First-principles data

We ran MACE-MPA-0 (machine-learned potential) on ordered Zr$_{0.5}$Ti$_{0.5}$C (space group P4/mmm, no. 123) and found that its volume is 12 Å³/atom.
We ran DFT (LDA) on Sc$_3$InO (space group Pm$\bar{3}$m, no. 221) and found that its volume is 16 Å³/atom.
When MgAl$_4$As$_4$Se (space group R3m, no. 160) is calculated with DFT-PBEsol, the hole mass (harmonic mean over directions) is 0.309 m_e.
When LaCu$_2$In$_3$ (space group P6/mmm, no. 191) is calculated with HSEsol, the computed band gap is 0.0 eV.
We ran TM on W$_3$As$_4$ (space group I4/mmm, no. 139) and found that its computed band gap is 0.0 eV.
When NaBeSb (space group P4/nmm, no. 129) is calculated with DFT-PBEsol, the lowest optical phonon at the zone centre (negative if imaginary) is 16.38 cm⁻¹.
When Heusler TiCo$_2$Al (+2% [110] uniaxial strain) is calculated with DFT (r2SCAN), the density is 6.490 g/cm³, the mean distance to the nearest neighbour is 2.502 Å, the shortest distance from Co to its first shell of neighbours is 2.502 Å, the longest distance from Co to its first shell of neighbours is 2.540 Å and the mean transverse strain is -0.426 %.
When ordered AlP$_{0.6}$As$_{0.4}$ (space group I$\bar{4}$m2, no. 119) is calculated with DFT (LDA), the hole mass (harmonic mean over directions) is 0.314 m_e.
Experiment gives ZnTe (F-43m) a band gap of 2.25 eV (sphalerite, at Γ). When zincblende ZnTe is calculated with SCAN, the computed smallest direct gap is 1.616 eV.
We ran hybrid DFT (HSE06) on WRu$_3$Al$_2$ (space group P4/mmm, no. 123) (under biaxial strain of -2% in the (100) plane) and found that its volume is 13 Å³/atom.
When Sn$_3$ZrSe$_8$ (space group P$\bar{3}$m1, no. 164) is calculated with DFT (LDA) (remark: doubtful: it includes the strain energy of another functional's geometry), the formation energy is -0.6 eV/atom.
When Ti2CoAl (space group F-43m) is calculated with DFT-PBEsol, the formation energy is -0.3 eV/atom.
We ran DFT-PBEsol on chalcopyrite AgGaS$_2$ (under biaxial strain of +3% in the (110) plane) and found that its lowest optical phonon at the zone centre (negative if imaginary) is 37.11 cm⁻¹.
We ran DFT (r2SCAN) on Mg$_6$Hf$_2$ZrIn$_3$ (space group C2/m, no. 12) and found that its lattice constant a is 10.90 Å, its lattice constant b is 6.126 Å, its lattice constant c is 7.604 Å, its density is 6.142 g/cm³, its mean distance to the nearest neighbour is 3.060 Å and its β of the conventional cell is 92.08 °.
We ran hybrid DFT (HSE06) on Pt$_6$Cd$_3$Ag (space group Pm, no. 6) and found that its volume is 16 Å³/atom.
When LuB$_2$C$_2$ (space group I4/mcm, no. 140) is calculated with hybrid DFT (HSE06), the density of states within about 0.2 eV of the Fermi level is 0.132 states/eV per atom.
When Co$_4$P$_4$SeS$_3$ (space group R3, no. 146) (under biaxial strain of +1.2% in the (10$\bar{1}$0) plane) is calculated with DSH, the computed band gap is 2.1 eV.
When Y$_2$Ga (space group I4/mmm, no. 139) is calculated with MACE-MPA-0 (machine-learned potential), the formation energy is -0.4 eV/atom.
We ran hybrid DFT (HSE06) on Re$_2$FeSn$_3$ (space group Cmmm, no. 65) and found that its density of states within about 0.2 eV of the Fermi level is 0.352 states/eV per atom, its spin polarisation near the Fermi level is -8.08 % and its largest spin moment on one atom is 3.223 μB.
When Li$_5$Pd (space group P$\bar{6}$2m, no. 189) is calculated with DFT-PBEsol (remark: without LO-TO splitting), the highest zone-center phonon frequency is 428 cm-1.
When TiPdAu (space group I4mm, no. 107) (under biaxial strain of -1.5% in the (110) plane) is calculated with vdW-DF-cx, the lowest optical phonon at the zone centre (negative if imaginary) is 131.3 cm⁻¹.
When PtMnTe4 (space group P2/m) is calculated with HSE12s (remark: not the ground state), the net magnetic moment is 0.6 μB/atom.
When SrHgSi (space group P63/mmc) (+1.6% uniaxial strain along [0001]) is calculated with DFT (LDA) (remark: without LO-TO splitting), the highest zone-center phonon frequency is 303 cm-1.
We ran DFT-PBEsol on Sr2Sn4Te5S (space group C2/m) and found that its lowest optical phonon at the zone centre (negative if imaginary) is -37.83 cm⁻¹.
We ran TM on GaZn2Ge (space group R3m) and found that its density of states within about 0.2 eV of the Fermi level is 0.374 states/eV per atom and its mean Fermi velocity is 11.10 10⁵ m/s.
In the lab, AlTaO4 (alumotantite, Pbcn) shows a density of 7.47 g/cm³. We ran DFT (r2SCAN) on AlTaO4 (space group P2/c) and found that its density is 7.483 g/cm³, its mean distance to the nearest neighbour is 1.898 Å, its lattice constant a is 4.525 Å, its lattice constant b is 5.458 Å, its lattice constant c is 4.887 Å and its β of the conventional cell is 91.42 °.
We ran DFT-PBEsol on Au$_2$ZnIn$_2$Se$_4$S (space group Cm, no. 8) (remark: without LO-TO splitting) and found that its highest zone-center phonon frequency is 310 cm-1.
When Zn$_3$STe$_2$ (space group Imm2, no. 44) is calculated with DFT-PBEsol, the bulk modulus is 57 GPa.
When SrIr$_3$Ga$_2$ (space group P6/mmm, no. 191) is calculated with PET-OMat-S (machine-learned potential), the volume is 18 Å³/atom.
We ran DFT (LDA) on TaVCrRu (space group P4mm, no. 99) and found that its density of states within about 0.2 eV of the Fermi level is 0.490 states/eV per atom and its mean Fermi velocity is 3.331 10⁵ m/s.
We ran HSE03 on Ca$_2$FeO$_2$F$_2$ (space group I4/mmm, no. 139) (remark: without LO-TO splitting) and found that its highest zone-center phonon frequency is 584 cm-1.
When unstrained FeSi (cubic B20, P213) is measured, the highest zone-centre phonon is 436 cm⁻¹ (Raman scattering). We ran DFT (r2SCAN) on CsCl-type FeSi (under biaxial strain of -2% in the (110) plane) (remark: without LO-TO splitting) and found that its highest zone-center phonon frequency is 402 cm-1.